First-principles data

Task: estimate the GGA-PBEsol result for a (010)-oriented surface of NbVO5 (Cm, #8) (5.5 Å thick film).
Answer: EA 4.79 eV

Q: What does GGA-PBE give for a (001)-oriented surface of cuprostibite (Cu2Sb) (6.2 Å thick film) (remark: doubtful)?
A: The DOS near EF (about ±0.2 eV) is 0.348 states/eV per atom.

Task: estimate the HSE06@PBE result for Ta2O5 (Cmmm, #65).
Answer: calculated direct band gap 4.556 eV
Measurements on Ta2O5 (Amm2) find a band gap of 4.0 eV (powder, diffuse reflectance).

Task: estimate the GGA-PBE result for a neutral Cr_Si center in a sheet of CrSiTe3 (30-atom supercell, referenced to the pure elements) (remark: doubtful: it includes the strain energy of another functional's geometry).
Answer: E_f 1.21 eV

Task: estimate the GGA-PBEsol result for a (100)-oriented surface of PbSn4 (I-4m2, #119) (7.0 Å thick film).
Answer: nearest-neighbor distance averaged over all atoms 2.948 Å, film thickness measured between the outermost atomic centers 6.316 Å and shortest interatomic distance d_min 2.855 Å

Task: estimate the SCAN result for Al2PAs (R3m, #160) (remark: doubtful: it includes the strain energy of another functional's geometry).
Answer: enthalpy of formation -0.66 eV atom⁻¹

Task: estimate the PET-OMAD-S (machine-learned potential) result for Si substituting for Sb (site 5 of 5) in BiSb5Se3Te6 (P1) (1 in 10) (remark: doubtful: it includes the strain energy of another functional's geometry).
Answer: substitution energy E_sub 0.62 eV

Task: estimate the revPBE result for Fe2B (I4/mcm).
Answer: DOS near EF (about ±0.2 eV) 0.802 states/eV per atom, spin polarization ratio near the Fermi energy -14.11 % and maximum atom-resolved spin moment 1.705 Bohr magnetons
As measured, Fe2B (I4/mcm) has an ordered moment of 1.9 μB (tetragonal CuAl2-type, for Fe).

Q: What does GGA-PBEsol give for Ti2WSi5Ge (C2, #5)?
A: The volume per atom is 13.9 Å³ per atom.

Q: What does PET-OMat-S (machine-learned potential) give for a neutral Ti_i center in TiSiO4 (I-4m2, #119) ((001) biaxial strain ε = -1.5% (indexed on the ordered crystal's axes), 24 atoms per cell, elemental reference states)?
A: The E_f is 2.83 eV.

Task: estimate the r2SCAN meta-GGA result for a (100)-oriented surface of Co2NiSi6 (I4/mmm, #139) (7.5 Å thick film).
Answer: nearest-neighbor distance averaged over all atoms 2.292 Å, film thickness measured between the outermost atomic centers 5.896 Å and shortest interatomic distance d_min 2.245 Å

Task: estimate the HSE06 hybrid DFT result for a neutral O vacancy (site 1 of 6) in Hf3ZrO8 (Pmm2) (48-atom cell).
Answer: calculated widest gap in the density of states around EF 3.320 eV and calculated gap between the highest occupied and lowest unoccupied levels 2.141 eV